DFT results

Q: What does GW (G0W0@PBEsol) give for C26H8Br2F14N2O4 (space group P-1)?
A: The calculated band gap is 3.49 eV.

Q: What does DFT-r2SCAN give for Ti3MnPd4 (space group P4/mmm) (-2.4% biaxial strain in the (001) plane, other dimensions held)?
A: The calculated band gap is 0.00 eV.

Task: estimate the DFT-r2SCAN result for Li2ZnGeSe4 (space group I-42m) (on the lattice of Li2ZnGeS4).
Answer: calculated band gap 1.95 eV
Experimentally, unstrained Li2ZnGeSe4 (monoclinic, Pc) has a band gap of 1.86 eV.

Task: estimate the DFT-r2SCAN result for Pt3AuZn4 (space group P4/mmm) (+1% uniaxial strain along [100]).
Answer: calculated band gap 0.00 eV

Task: estimate the DFT-HSE06 result for Ba2ZnAsBi (space group P2_1/m) (-3% biaxial strain in the (010) plane).
Answer: calculated band gap 0.74 eV

Task: estimate the HSE06+SOC result for Na3NpO4 (space group Fmmm).
Answer: calculated band gap 2.77 eV

Task: estimate the DFT-HSE06 result for AgSbF6 (silver hexafluoroantimonate(V)) (space group Fm-3m).
Answer: calculated band gap 3.33 eV

Q: What does DFT-PBEsol give for TiRh3 (space group Pm-3m) (+3.6% biaxial strain in the (110) plane, other dimensions held)?
A: The calculated band gap is 0.00 eV.
Experiment gives unstrained TiRh3 (Pm-3m) a band gap of 0 eV (a metal, no gap).

Task: estimate the GFN1-xTB (tight binding) result for B2PAs (space group P3m1) (+2.4% biaxial strain in the (0001) plane).
Answer: calculated band gap 2.30 eV

Q: What does DFT-HSE06 give for Re3Si (space group Pm-3n)?
A: The calculated band gap is 0.00 eV.

Task: estimate the HLE17 result for SnNi5 (space group P-62m).
Answer: calculated band gap 0.00 eV

Q: What does DFT-r2SCAN give for Ba2BiBr (space group R-3m) (-3% biaxial strain in the (0001) plane, other dimensions held)?
A: The calculated band gap is 0.88 eV.

Task: estimate the DFT-HSE06 result for CaAuO2 (space group Cmmm) (remark: doubtful).
Answer: calculated band gap 0.35 eV

Q: What does DFT (LDA) give for WMoSSe3 (space group P21/m)?
A: The calculated band gap is 0.82 eV.

Task: estimate the DFT-PBEsol result for Au4Al5 (space group P-1).
Answer: calculated band gap 0.00 eV

Task: estimate the DFT (LDA) result for LaYCu2O4 (space group P-3m1).
Answer: calculated band gap 2.50 eV

Task: estimate the DFT-HSE06 result for CdIn4Se7 (space group C2/c).
Answer: calculated band gap 1.10 eV

Task: estimate the DFT-PBEsol result for wurtzite InAs (space group P63mc) (-0.8% biaxial strain in the (10-10) plane).
Answer: calculated band gap 0.00 eV
In experiments on InAs (wurtzite, P63mc), the band gap is 0.44 eV (nanostructure, 300 K, polarized photocurrent spectroscopy).

Task: estimate the DFT-PBEsol result for D019 trititanium aluminide (+0.5% biaxial strain in the (11-20) plane).
Answer: calculated band gap 0.00 eV
When unstrained Ti3Al (P63/mmc) is measured, the band gap is 0 eV (metallic, no gap).

Task: estimate the GAM result for Nb2Ru5 (space group R-3m) (on the lattice of Mo2Ru5).
Answer: calculated band gap 0.00 eV

Q: What does vdW-DF-C09 give for ZrSnSe2S2 (space group P-4) (+2.4% biaxial strain in the (110) plane, other dimensions held) (remark: doubtful: it relaxed to a cell whose proportions differ from the given one's by over 8%)?
A: The calculated band gap is 0.67 eV.

Q: What does SCAN give for Au8Ag (space group I4/mmm)?
A: The calculated band gap is 0.00 eV.

Task: estimate the DFT-HSE06 result for Ag4Y3SbO4S4 (space group I4mm).
Answer: calculated band gap 2.37 eV

Task: estimate the DFT (LDA) result for orthorhombic iridium monosilicide.
Answer: calculated band gap 0.00 eV